Calculated properties

Experimentally, GaNb3 (Pm-3n) has a band gap of 0 eV (a metal, no gap). PBEsol gives GaNb3 (P42/n) a computed energy gap of 0.00 eV. r2SCAN gives IrFeZr (Imma) an elongation of the equilibrium crystal shape of 1.02, a flatness of the minimum-surface-energy crystal shape of 1.03, a surface area fraction of the dominant form on the equilibrium crystal shape of 28.7 %, an area-weighted mean surface energy from the Wulff construction of 2.41 J m-2, a formation energy E_f of 5 nm NPs of -0.332 eV/atom and a sphericity of the equilibrium crystal shape of 0.97. r2SCAN predicts that a neutral N vacancy in HfZr4N6 (C2/m) (N-rich) has an E_form of 3.75 eV. r2SCAN gives scheelite-type MoEuO4 a compression modulus of 81 GPa. r2SCAN predicts that N_i in Pt7Ni5 (C2/m) has an E_bind (single N interstitial) of -1.13 eV, a ΔV on adding one N atom of 8.7 Å^3 and a total magnetic moment of the cell with one extra N atom relative to the pristine cell of -3 μ_B. r2SCAN predicts that In2PdSc (I4/mmm) has a theoretical density of 7.83 g/cc, a decomposition energy (negative if stable) of 55 meV atom⁻¹, an energy of cohesion of 3.85 eV/atom and a density of states at the Fermi energy of 0.63 per eV per atom. r2SCAN gives In2NbTi3 (Cmmm) a G-modulus of 54 GPa and a modulus of elasticity in tension of 140 GPa. r2SCAN gives HfSrSb2 (R-3m) a compression modulus of 57 GPa. G₀W₀@r²SCAN gives Cs3Te2S (C2/m) a computed E_g^QP (G₀W₀) of 2.48 eV. the study of adsorption in HSE06 (starting from r²SCAN's structures) predicts that a (100) slab of orthorhombic CdP2 has a HSE06 adsorption energy of CO of -0.18 eV. When Sc2SrO4 (Pnma) is measured, the density is 4.59 g/cm³. r2SCAN predicts that CaFe2O4-type Sc2SrO4 has a theoretical density of 4.60 g/cc, a decomposition energy (negative if stable) of -42 meV atom⁻¹ and an energy of cohesion of 6.68 eV/atom. r2SCAN predicts that stannite-type SnCdCu2Se4 has a compression modulus of 60 GPa. r2SCAN gives a (011) slab of Nb2Y5O12 (P-1) (remark: may be polar) an E_surf of 1.32 J m-2. r2SCAN gives Cu4Zn3Ga2 (R-3m) a total magnetic moment per atom of 0.00 Bohr magnetons per atom. HSE06 predicts that WZr8Hf7O32 (I-42m) has a computed energy gap of 2.82 eV. HSE06 gives GeSiS3 (P21/c) a computed minimum direct band gap of 2.90 eV.